1. InNSc₂ [R-3m]: GAM electronic density of states near the Fermi level (within about 0.2 eV) 0.551 states/eV per atom, average band velocity magnitude at EF 4.233 10⁵ m/s
2. Pt [Fm-3m], -2.4% uniaxial strain along [001]: DFT (PBEsol) electronic density of states near the Fermi level (within about 0.2 eV) 1.804 states/eV per atom, average band velocity magnitude at EF 4.221 10⁵ m/s, strain energy Es 3.158 meV per atom, σ_uniaxial (tensile > 0) -2.974 GPa
3. Nb2Co3Cu [R-3m]: PBEsol+DMFT theoretical bandgap energy 0.00 eV
4. Mg₃O₆Sn₂Zn [P4mm], 4.5 GPa: r2SCAN meta-GGA average electron effective mass 0.30 m_e
5. AgCu₃Sn₃ [I4mm]: MACE-MPA-0 (machine-learned potential) formation energy from the elements 0.07 eV/atom
6. FeMg6Ge2 [P-62m], -4.5% biaxial strain in the (11-20) plane: r2SCAN meta-GGA net spin moment 0.23 μB per atom
7. Si4CSn3 [Pmm2], -1% biaxial strain in the (001) plane: GFN1-xTB (tight binding) strain energy Es 1.767 meV per atom, ⟨σ∥⟩ (tension positive) -1.190 GPa
8. PdY₃Zn₂ [P4/mmm]: DFT (PBEsol) volume per atom 21.3 A^3/atom
9. Pb₄S₃Se₃Sn₂ [Cm], -1.5% biaxial strain parallel to (100): DFT (PBEsol) volume per atom 26.1 A^3/atom
10. CuPd₅ [R32]: PET-OMat-S (machine-learned potential) volume per atom 14.8 A^3/atom
11. CuNbO₃ [P2₁/c], -1% biaxial strain parallel to (001): HSE06 hybrid DFT theoretical bandgap energy 1.77 eV [experiment: unstrained CuNbO3 (C2/m): band gap 2.0 eV]
12. MgSnBr6 [P312]: PBEsol+D3(BJ) (remark: without LO-TO splitting) top zone-centre optical mode 235 1/cm